First-principles data

Crystal	Symmetry	Case	Functional	Remark	Result	observed
RhSb2	P21/c	(100) surface	RPA, on RPBE's structures	-	OH adsorption energy (RPA) 0.13 eV	-
BiNiSe	P213	-	RPBE	on (100)	RPBE electric double-layer capacitance 15.5 μF/cm²; E_pzc from RPBE -0.50 V	-
monoclinic K2Se2O7	C2/c, #15	-	hybrid DFT (HSE06)	-	calculated band gap 5.35 eV	-
Li3InNb8O22	P1	(1-22) surface	DFT (r2SCAN)	-	surface energy σ 0.83 J m-2	-
AgGaSnSe4	I-4	-	hybrid DFT (HSE06)	-	calculated band gap 1.83 eV	AgGaSnSe4 (tetragonal): band gap 1.7 eV
orthorhombic CaBiTaO5	Pbca, #61	(001) slab	DFT (r2SCAN)	-	ionization energy 6.52 eV	-
ZnAs	Pbca	-	hybrid DFT (HSE06)	-	calculated band gap 0.92 eV	band gap 0.9 eV (diffuse reflectance)
WC-type NbN	P-6m2, #187	(30-31) slab	r2SCAN+rVV10	-	surface energy σ 3.28 J m-2	-
monoclinic KNa3Ga4Se6	C2/m, #12	-	r2SCAN+rVV10	-	crystal density 4.14 g cm⁻³; formation energy ΔE_cp relative to the most competing phases -11 meV atom⁻¹; E_coh 3.37 eV/atom	-
rhombohedral Sc3SbTe2	R-3m, #166	-	DFT (r2SCAN)	-	surface energy weighted by Wulff facet area fractions 0.70 J m-2; dominant facet family's share of the equilibrium crystal shape (ECS) area 49 %; equilibrium morphology flatness 1; elongation of the crystal's equilibrium form 1.17; equilibrium morphology sphericity 0.91; formation energy of a 5-nanometer particle -1.148 eV/atom	-
hexagonal SmRh3	P6_3/mmc, #194	-	DFT (r2SCAN)	4f moments left out	net spin moment 0.00 Bohr magnetons per atom	-
orthorhombic Ca2Cu	Pnma, #62	-	optB88-vdW	-	ΔE_f -0.17 eV/atom	-
monoclinic PbBi4S7	Cm, #8	-	hybrid DFT (HSE06)	-	calculated lowest direct bandgap 1.49 eV; calculated band gap in the presence of spin-orbit coupling 0.76 eV	-
monoclinic Bi2InS4I	C2/m, #12	-	r2SCAN+rVV10	-	K_0 32 GPa	-
W4Mo3	I4/mmm	-	DFT (r2SCAN)	-	net spin moment 0.00 Bohr magnetons per atom	-
LuOsB2	Pnma	-	DFT (r2SCAN)	-	crystal density 13.50 g cm⁻³; formation energy ΔE_cp relative to the most competing phases -4 meV atom⁻¹; E_coh 6.89 eV/atom; total density of states (TDOS) at E_F 0.34 per eV per atom	-